Calculated properties

With RPBE, we obtain for a (100) film of InBi (about 10 Å thick, with As for the outermost Bi) a density of states within about 0.2 eV of the Fermi level of 0.294 states/eV per atom.
With MACE-MPA-0 (machine-learned potential), we obtain for the (001) surface of B20 RhGe in P213 (4.9 Å film) a surface energy of 1.04 J/m2.
Calculations on HfTi3N4 in P4/mmm, tetragonal with DFT (PBEsol) yield a density of states within about 0.4 eV of the Fermi level of 0.398 states/eV per atom.
With DFT (PBEsol), we obtain for Hf3InN4 in Pm-3m, cubic a volume of 11.8 Å³/atom.
With MACE-MPA-0 (machine-learned potential), we obtain for tetragonal TlInTe2 a bulk modulus of 21 GPa. When it is measured, the bulk modulus is 19.4 GPa (tetragonal TlSe-type (B37), powder, high-pressure synchrotron XRD).
Calculations on a (1 0 0) slab of Hg2MgSeTe2 in I-4m2, tetragonal (9.2-Å-thick slab) with rSCAN (remark: doubtful: it includes the strain energy of another functional's geometry) yield a surface energy of 0.21 J/m2.
Calculations on a (11-20) slab of ZrSiC2 in R3m, rhombohedral (9.9-Å-thick slab) with DFT (PBE) yield a mean distance to the nearest neighbour of 1.945 Å, a distance between the film's outermost nuclei of 8.705 Å and a shortest distance between two atoms of 1.826 Å.
With DFT (PBEsol), we obtain for an isolated sheet of ZnCoBr4 a net magnetic moment of 0.50 μB/atom.
Calculations on sulfur incorporated on the carbon sublattice in LaB4C2 in Amm2, orthorhombic (on 1 of 8 sublattice sites) with DFT (PBE) yield a density of states within about 0.4 eV of the Fermi level of 0.137 states/eV per atom.
With DFT (r2SCAN), we obtain for a (0 1 0) slab of WGeSi in Cmcm, orthorhombic (16.1-Å-thick slab) a work function of 4.35 eV.
With SevenNet-l3i5 (machine-learned potential), we obtain for KBiO3 in R-3c a formation energy of -1.09 eV/atom.
Calculations on Ti substituting for In (4-fold site) in In2CS in P3m1 (under +1% of biaxial strain in the (0001) plane (on the ordered crystal's own axes), 1 in 18) with DFT (r2SCAN) yield a substitution energy of -1.06 eV.